Calculated properties

formula & symmetry & case & experiment & method & remark & result \\
\hline
SrAl2ZrO6 & #121 & - & - & PBE & - & theoretical direct gap Eg,dir 2.895 eV \\
In2AlAsSb2 & #44 & pressure: 4.5 GPa & - & LDA & - & volume per atom 27 A^3/atom \\
NbAg & P4/mmm & - & - & PBEsol & - & E_form 0.2 eV/atom \\
ScReC2 & #194 & - & - & MS2 & doubtful: it includes the strain energy of another functional's geometry & E_form -0.4 eV/atom \\
NaAuC2N2 & #148 & - & - & SevenNet-0 (machine-learned potential) & - & C44 6.60 GPa; isotropic Poisson ratio (VRH) 0.339; longitudinal sound speed in the polycrystalline material 2.895 km/s; transverse wave speed cT in a polycrystalline solid 1.430 km/s; elastic Debye temperature θD 180.3 K \\
C54 TiSi2 & Fddd & at 1.5 GPa & TiSi2 (Fddd): a = 4.8, b = 8.27, c = 8.55 Å (quoted from Rosenkranz and Frommeyer, on the paper's own axes); TiSi2 (Fddd) at ambient pressure: density 4.043 g/cm³ & r2SCAN & - & a-axis lattice constant 4.767 Å; b lattice parameter 8.205 Å; c-axis length 8.497 Å; ρ_calc 4.159 g/cm^3; average distance from each atom to its closest neighbor 2.521 Å; shortest Si–neighbor distance in the first coordination shell 2.513 Å \\
LaYCr2O6 & #123 & - & - & SevenNet-0 (machine-learned potential) & not the ground state; without LO-TO splitting & highest phonon wavenumber at q = 0 (without LO–TO splitting) 696 cm^-1 \\
Sc3GaAl2N6 & #156 & - & - & PBEsol & doubtful & mh* (harmonic average over directions) 0.727 m_e \\